First-principles data

Calculations on SrPdAg$_{4}$ (F$\bar{4}$3m, #216) with r2SCAN+SOC yield a formation energy from the elements of -0.18 eV per atom. With DFT (LDA), we obtain for CuCd2GaS4 (I-4) a formation energy from the elements of -0.68 eV per atom. With PET-OMAD-S (machine-learned potential), we obtain for the lithium iridium selenide LiIrSe2 (R-3m, no. 166) (-3% biaxial strain in the (11-20) plane) a strain energy E$_{s}$ of 11.38 meV/atom and a mean biaxial stress (tension positive) of -3.555 GPa. With r2SCAN+D3(BJ), we obtain for 2H-WSe$_{2}$ (+1.5% [11$\bar{2}$0] uniaxial strain) a lowest zone-center optical phonon frequency (negative if imaginary) of 22.07 cm^-1, a κ$_{l}$,avg (300 K) of 38.16 W/mK, a κ$_{ph}$(300 K) perpendicular to the c axis of 55.98 W/mK, a κ$_{L}$,c(300 K) of 2.530 W/mK and a direction-averaged lattice contribution to the thermal conductivity at 300 K with every element isotopically pure of 41.07 W/mK. Measurements on unstrained WSe2 (P63/mmc) find a thermal conductivity of 2 W/(m K) (along c, bulk), a thermal conductivity of 40 W/(m K) (in the basal plane, 295 K, time-domain thermoreflectance) and a thermal conductivity of 2.2 W/(m K) (along c, 295 K, time-domain thermoreflectance). With LAK, we obtain for Ti3TaIn2 (P4/mmm) (at 5 GPa) an atomic volume of 18.6 Å^3/atom. With HSE06+D3, we obtain for BTeF (Amm2, #38) (remark: without LO-TO splitting) a top zone-centre optical mode of 1311 cm^-1. Calculations on SrRh4P3 (P4/mmm) with PET-MAD-S 1.6 (machine-learned potential) yield a bulk modulus K of 111 GPa. With PET-OMAD-S (machine-learned potential), we obtain for Pb$_{7}$S$_{2}$Se$_{2}$Te$_{3}$ (C2/m, #12) a bulk modulus K of 45 GPa. Calculations on PtNiAl$_{2}$ (Fm$\bar{3}$m, #225) with DFT-PBEsol yield an elastic modulus C$_{44}$ of 102.0 GPa, an orientationally averaged unscreened plasma frequency of 7.280 eV, a direction-averaged ρλ of 7.920 10⁻¹⁶ Ω m² and a polycrystalline Poisson's ratio ν (Hill average) of 0.382. Calculations on SnPb2O4 (P1) (+1.5% biaxial strain in the (001) plane) with PBE0 yield a calculated lowest direct band-gap energy E$_{dir}$ of 3.588 eV. Calculations on W$_{3}$Ge$_{5}$As (C2, #5) with optPBE-vdW yield an atomic volume of 15.9 Å^3/atom. Calculations on Mg$_{3}$Pd$_{6}$Ag$_{2}$Au (C2/m, #12) (under biaxial strain of +1.6% in the (001) plane, other dimensions fixed) with DFT-PBEsol yield a lowest zone-center optical phonon frequency (negative if imaginary) of 55.57 cm^-1. Calculations on ScAs3Se2Te4 (R3m) with r2SCAN+rVV10 yield a hole conductivity effective mass (directional harmonic mean) of 0.518 mₑ. Calculations on NbVB$_{8}$ (C2/m, #12) (at 6 GPa) with mTASK yield an electronic density of states near the Fermi level (within about 0.2 eV) of 0.273 states/eV per atom. With DFT-PBEsol, we obtain for Al$_{3}$Zr (P4/mmm, #123) (at the lattice parameters of Mg$_{3}$Zr) an electronic density of states near the Fermi level (within about 0.2 eV) of 0.806 states/eV per atom, an average Fermi velocity of 4.078 10⁵ m/s, an orientationally averaged unscreened plasma frequency of 5.046 eV, an in-plane Drude plasma frequency of 4.968 eV, a c-axis Drude plasma frequency of 5.197 eV and a direction-averaged ρλ of 11.32 10⁻¹⁶ Ω m². Calculations on NaCaLuH$_{6}$ (P$\bar{6}$, #174) (at 5 GPa) with Hartree-Fock yield a lowest zone-center optical phonon frequency (negative if imaginary) of 41.10 cm^-1. Calculations on gahnite (ZnAl$_{2}$O$_{4}$) (-1% biaxial strain parallel to (110)) with DFT-r2SCAN yield a strain energy E$_{s}$ of 2.540 meV/atom and a mean biaxial stress (tension positive) of -4.353 GPa. With N12, we obtain for Mg$_{2}$Zr$_{2}$Zn (I4/mmm, #139) a formation energy from the elements of -0.09 eV per atom. With DFT-PBEsol, we obtain for Mg2CdZn2S5 (R3m) a formation energy from the elements of -1.01 eV per atom. With evGW@r2SCAN, we obtain for Li$_{3}$PSSe$_{3}$ (Cm, #8) a calculated lowest direct band-gap energy E$_{dir}$ of 4.353 eV. Calculations on Ca$_{2}$NiAuIn$_{4}$ (Amm2, #38) with DFT-PBEsol yield an electronic density of states near the Fermi level (within about 0.2 eV) of 0.398 states/eV per atom. With DFT-PBEsol, we obtain for BaHfAs2 (P63/mmc) a bulk modulus K of 70 GPa. With r2SCAN+D3(BJ), we obtain for Y$_{3}$C$_{2}$ (R$\bar{3}$m, #166) (remark: without LO-TO splitting) a top zone-centre optical mode of 550 cm^-1. Calculations on Hf$_{2}$SnSSe$_{5}$ (Cm, #8) (uniaxially strained by +3% along [010], zero transverse strain) with r2SCAN+D3(BJ) (remark: without LO-TO splitting) yield a top zone-centre optical mode of 285 cm^-1.